Within PET-MAD-S 1.6 (machine-learned potential), Ni2Ta (I4/mmm) (under uniaxial strain of -1% in the [110] direction) is found to have a volume of 12.8 Å³ per atom. Experimentally, unstrained Ni2Ta (I4/mmm) has a volume of 13.11 Å³/atom (diffraction).
Within PET-OMAD-S (machine-learned potential), Ag is found to have a volume of 16.6 Å³ per atom. In the lab, it shows a volume of 17.06 Å³/atom (diffraction).
Within PBEsol, Ru2LaSi2 (I4/mmm) is found to have a resistivity times mean free path, ρλ (along c) of 9.055 10⁻¹⁶ Ω m².
Within WC, half-Heusler CoTiSb (F-43m) ((001)-plane biaxial strain: +2.4%, cell clamped out of plane) is found to have an energy relative to the unstrained cell of 19.70 meV/atom and a mean in-plane stress, positive in tension of 7.991 GPa.
half-Heusler GaLiSi was studied in PBEsol+D3 (remark: doubtful: the gap is so narrow that the bands may be crossed or inverted), where its calculated smallest direct gap equals 1.306 eV.
LiAu (P63/mmc) was studied in PBEsol, where its lowest optical phonon at the zone centre (negative if imaginary) equals 81.02 cm⁻¹.
Pb3MgSe4 (Pm-3m) was studied in PBEsol, where its volume equals 26.8 Å³ per atom.
Within r2SCAN, BN (F-43m) (+1.5% biaxial strain parallel to (001)) is found to have a calculated band gap of 4.60 eV. Measurements on unstrained BN (zinc blende, F-43m) find a band gap of 6.2 eV (soft x-ray emission spectroscopy).
NiSi2 (Fm-3m) was studied in PET-OMAD-S (machine-learned potential) (remark: without LO-TO splitting), where its highest zone-center phonon equals 316 cm⁻¹.
Within PET-OMAD-S (machine-learned potential), beta-Li3N is found to have a volume of 8.4 Å³ per atom. In the lab, Li3N (P6/mmm) shows a volume of 11.36 Å³/atom (diffraction).
KCsH2F4 (I422) was studied in LDA, where its volume equals 15.0 Å³ per atom.
CsCl-type AuSc was studied in LDA, where its bulk modulus equals 128 GPa.